La₄CoZn₂ (P2₁/m, monoclinic) by r2SCAN meta-GGA => volume 27 Å³ per atom
LuTaB4 (Immm) by r2SCAN meta-GGA => volume 10 Å³ per atom
Ti₃TaCo₂ (P4/mmm, tetragonal) by r2SCAN meta-GGA => volume 15 Å³ per atom
Ag3SeAt (P21) by r2SCAN+rVV10 => volume 25 Å³ per atom
ScIn₅ (Cmmm, orthorhombic) by r2SCAN meta-GGA => volume 24 Å³ per atom
ZrTa₂Tc₃ (P4/mmm, tetragonal) by r2SCAN meta-GGA => volume 16 Å³ per atom
Mn₃Ni (Fm3̄m, cubic) by r2SCAN meta-GGA => volume 13 Å³ per atom
WFe3Ni12 (P4/mmm) by r2SCAN meta-GGA => volume 11 Å³ per atom
SrV₂F₆ (P3̄1m, trigonal) by r2SCAN+U => volume 15 Å³ per atom
Sc2Pd2Zn3 (C2/m) by r2SCAN meta-GGA => volume 17 Å³ per atom
Li₆Y(BO₃)₃ (P2₁/c, monoclinic) by r2SCAN meta-GGA => volume 10 Å³ per atom [observed: volume 9.85 Å³/atom (diffraction)]
Y2NiZn (Amm2) by r2SCAN meta-GGA => volume 22 Å³ per atom